When C1 Cr1 Ti1 in R3m (on the lattice of TiMoC) is calculated with PBE, the Drude plasma energy (along c) is 3.040 eV, the resistivity times mean free path, ρλ (mean over directions) is 12.30 10⁻¹⁶ Ω m², the resistivity times mean free path, ρλ (in the basal plane) is 11.45 10⁻¹⁶ Ω m² and the resistivity times mean free path, ρλ (along c) is 14.46 10⁻¹⁶ Ω m².
When Co1 Ni1 Pd1 Pt1 in P4mm is calculated with PBE, the Drude plasma energy (along c) is 5.363 eV, the resistivity times mean free path, ρλ (mean over directions) is 6.543 10⁻¹⁶ Ω m², the resistivity times mean free path, ρλ (in the basal plane) is 5.610 10⁻¹⁶ Ω m² and the resistivity times mean free path, ρλ (along c) is 9.806 10⁻¹⁶ Ω m².
When TaSe2 in R-3m is calculated with PBE+D3(BJ) (remark: doubtful), the Drude plasma energy (along c) is 2.291 eV. Experiment gives TaSe2 (P63/mmc) a plasma energy of 0.746 eV (single crystal, along c, polarised reflectivity).
When Co2 Fe1 in I4/mmm is calculated with PBE, the Drude plasma energy (along c) is 5.635 eV, the resistivity times mean free path, ρλ (mean over directions) is 7.005 10⁻¹⁶ Ω m², the resistivity times mean free path, ρλ (in the basal plane) is 5.895 10⁻¹⁶ Ω m² and the resistivity times mean free path, ρλ (along c) is 11.23 10⁻¹⁶ Ω m².
We ran PBEsol on Co2 Ni1 Pt1 in P4mm and found that its Drude plasma energy (along c) is 5.650 eV, its resistivity times mean free path, ρλ (mean over directions) is 9.096 10⁻¹⁶ Ω m², its resistivity times mean free path, ρλ (in the basal plane) is 9.878 10⁻¹⁶ Ω m² and its resistivity times mean free path, ρλ (along c) is 7.851 10⁻¹⁶ Ω m².
When Al1 Co2 Cu1 in P4/mmm is calculated with PBEsol, the Drude plasma energy (along c) is 3.718 eV, the resistivity times mean free path, ρλ (mean over directions) is 8.148 10⁻¹⁶ Ω m², the resistivity times mean free path, ρλ (in the basal plane) is 7.309 10⁻¹⁶ Ω m² and the resistivity times mean free path, ρλ (along c) is 10.57 10⁻¹⁶ Ω m².
We ran PBE on TiCoNiAl in P4mm and found that its Drude plasma energy (along c) is 3.706 eV, its resistivity times mean free path, ρλ (mean over directions) is 11.35 10⁻¹⁶ Ω m², its resistivity times mean free path, ρλ (in the basal plane) is 11.59 10⁻¹⁶ Ω m² and its resistivity times mean free path, ρλ (along c) is 10.91 10⁻¹⁶ Ω m².
When Mo1 N1 Ta1 in P3m1 (on the lattice of HfMoN) is calculated with PBEsol (remark: doubtful), the Drude plasma energy (along c) is 6.514 eV.
We ran PBE on B2 Co1 Ni1 in P4/mmm and found that its Drude plasma energy (along c) is 5.446 eV, its resistivity times mean free path, ρλ (mean over directions) is 7.508 10⁻¹⁶ Ω m², its resistivity times mean free path, ρλ (in the basal plane) is 6.744 10⁻¹⁶ Ω m² and its resistivity times mean free path, ρλ (along c) is 9.708 10⁻¹⁶ Ω m².
We ran PBE on Al1 Sb2 Ti1 in P-4m2 and found that its Drude plasma energy (along c) is 1.430 eV, its resistivity times mean free path, ρλ (mean over directions) is 36.46 10⁻¹⁶ Ω m², its resistivity times mean free path, ρλ (in the basal plane) is 32.34 10⁻¹⁶ Ω m² and its resistivity times mean free path, ρλ (along c) is 48.95 10⁻¹⁶ Ω m².
When TaBaSe2 in P-6m2 is calculated with PBEsol (remark: doubtful), the Drude plasma energy (along c) is 1.457 eV and the resistivity times mean free path, ρλ (along c) is 76.50 10⁻¹⁶ Ω m².
We ran PBE on Co2 Ir1 Ru1 in P4/mmm (on the lattice of TaRuCo2) and found that its Drude plasma energy (along c) is 6.717 eV, its resistivity times mean free path, ρλ (mean over directions) is 5.016 10⁻¹⁶ Ω m², its resistivity times mean free path, ρλ (in the basal plane) is 5.015 10⁻¹⁶ Ω m² and its resistivity times mean free path, ρλ (along c) is 5.019 10⁻¹⁶ Ω m².
When Co2 Ni1 Ru1 in P3m1 is calculated with PBEsol, the Drude plasma energy (along c) is 4.729 eV, the resistivity times mean free path, ρλ (mean over directions) is 6.210 10⁻¹⁶ Ω m², the resistivity times mean free path, ρλ (in the basal plane) is 5.759 10⁻¹⁶ Ω m² and the resistivity times mean free path, ρλ (along c) is 7.364 10⁻¹⁶ Ω m².
We ran PBEsol on Co2 Mo1 Nb1 in P4mm (on the lattice of NbW2Mo) and found that its Drude plasma energy (along c) is 3.144 eV, its resistivity times mean free path, ρλ (mean over directions) is 11.45 10⁻¹⁶ Ω m², its resistivity times mean free path, ρλ (in the basal plane) is 9.710 10⁻¹⁶ Ω m² and its resistivity times mean free path, ρλ (along c) is 17.81 10⁻¹⁶ Ω m².
We ran PBEsol on B2 NiMn in Pm-3m (at 15 GPa) and found that its Drude plasma energy (along c) is 5.853 eV, its resistivity times mean free path, ρλ (mean over directions) is 6.978 10⁻¹⁶ Ω m², its resistivity times mean free path, ρλ (in the basal plane) is 6.977 10⁻¹⁶ Ω m² and its resistivity times mean free path, ρλ (along c) is 6.980 10⁻¹⁶ Ω m².
When Fe3Pd in P-6m2 is calculated with PBE, the Drude plasma energy (along c) is 4.762 eV, the resistivity times mean free path, ρλ (mean over directions) is 8.145 10⁻¹⁶ Ω m², the resistivity times mean free path, ρλ (in the basal plane) is 7.078 10⁻¹⁶ Ω m² and the resistivity times mean free path, ρλ (along c) is 11.66 10⁻¹⁶ Ω m².